DFT results

GeSi2O6 in No. 5, uniaxial strain ∥ [100]: +3%, transverse dimensions constant
functional: PBE
E_strain: 2.749 meV per atom
applied uniaxial stress (σ > 0 for tension): 2.166 GPa

TiWCu3Ni3 in No. 25
functional: PBE
E_form: 0.08 eV per atom

Ga3SbSe3Te3 in No. 8
functional: r2SCAN
remark: doubtful
mean density of states in a window of roughly ±0.2 eV centred on E_F: 0.028 states/eV per atom

MoReS2Te2 in No. 156, -4.5% (0001) biaxial strain
functional: LDA
mean density of states in a window of roughly ±0.2 eV centred on E_F: 0.316 states/eV per atom

VPtNi in No. 44
functional: PBE
lattice parameter a: 2.688 Å
b lattice parameter: 3.658 Å
c: 8.021 Å
ρ: 12.83 g/cm3
mean NN distance: 2.606 Å

BiScO3 in Pnma
functional: PBEsol
volume per atom: 12.9 Å^3/atom
experimental value: BiScO3 (C2): volume = 13.73 Å³/atom (diffraction)

In2PSb in P-4m2
functional: SevenNet-0 (machine-learned potential)
remark: without LO-TO splitting
highest-frequency Γ mode without LO–TO splitting: 260 cm⁻¹

zinc-blende InAs in F-43m, +0.75% uniaxial strain along [111]
functional: PBE
E_strain: 0.395 meV per atom
applied uniaxial stress (σ > 0 for tension): 0.585 GPa

ZrSnS2Se2 in No. 164
functional: rev-vdW-DF2
calculated band-gap energy: 0.28 eV

ordered KCl0.5Br0.5 in No. 166, +1% (0001) biaxial strain, out-of-plane dimension fixed
functional: r2SCAN
remark: doubtful
m_h* (harmonic average over directions): 1.885 m_0

ordered Ga0.5Al0.5N in No. 156, +2.4% (0001) biaxial strain
functional: HSE06@PBE
calculated smallest direct gap: 3.812 eV

Ti2Pt2SSe7 in P3m1
functional: PBE+D3(BJ)
mean density of states in a window of roughly ±0.4 eV centred on E_F: 0.329 states/eV per atom

WS2 (tungsten disulphide) in No. 194, +3.6% (0001) biaxial strain
functional: PBE+D3(BJ)
volume per atom: 18.5 Å^3/atom
experimental value: unstrained WS2 (P63/mmc): volume = 17.68 Å³/atom (diffraction)

ZrSSe in No. 164
functional: optB88-vdW
volume per atom: 24.6 Å^3/atom

Al2ZrO5 in No. 63, strained +3.38% in shear between [100] and [001]
functional: PBEsol
m_h* (harmonic average over directions): 1.123 m_0
E_strain: 4.123 meV per atom
stress in shear: 3.498 GPa

AlB2-type CrB2 in P6/mmm
functional: r2SCAN
net magnetization: 0.68 μ_B/atom

LaAgOS (lanthanum silver oxysulfide) in No. 156, external pressure of 0.5 GPa
functional: PBEsol
remark: doubtful: the gap is so narrow that the bands may be crossed or inverted
calculated smallest direct gap: 0.056 eV

TaMoCSi in No. 160, -0.8% (0001) biaxial strain
functional: LDA
calculated band-gap energy: 0.00 eV

rock-salt cobalt monoxide in No. 225
functional: MS2
remark: not the ground state
mean density of states in a window of roughly ±0.2 eV centred on E_F: 2.189 states/eV per atom
mean Fermi velocity ⟨v_F⟩: 1.178 10⁵ m/s
spin polarization P close to the Fermi level: -71.10 %
maximum local spin moment: 2.336 Bohr magnetons
experimental value: ordered moment = 3.98 μB (for Co)

CdI2-type platinum(IV) selenide, +1.5% (0001) biaxial strain, out-of-plane dimension fixed
functional: rev-vdW-DF2
mean density of states in a window of roughly ±0.2 eV centred on E_F: 0.248 states/eV per atom
mean Fermi velocity ⟨v_F⟩: 4.282 10⁵ m/s
E_strain: 6.469 meV per atom
mean in-plane stress (negative in compression): 3.305 GPa

GaN (gallium(III) nitride)
functional: LDA
Debye temperature from elastic wave velocities: 622.4 K
experimental value: Debye temperature = 636 K (wurtzite, 0 K, from elastic constants, derived from measured elastic constants)

PdSi (palladium monosilicide) in No. 198
functional: MACE-MPA-0 (machine-learned potential)
shear modulus (VRH average): 23.32 GPa
polycrystalline Young's modulus (Hill): 65.55 GPa
C11: 139.5 GPa
C12: 104.0 GPa
C44: 28.01 GPa

Pb3Hf2TiO9 in No. 6
functional: LDA+U
remark: doubtful
m_h* (harmonic average over directions): 0.505 m_0

ordered SrCl0.4Br1.6 in No. 85
functional: PBEsol
E_form: -2.36 eV per atom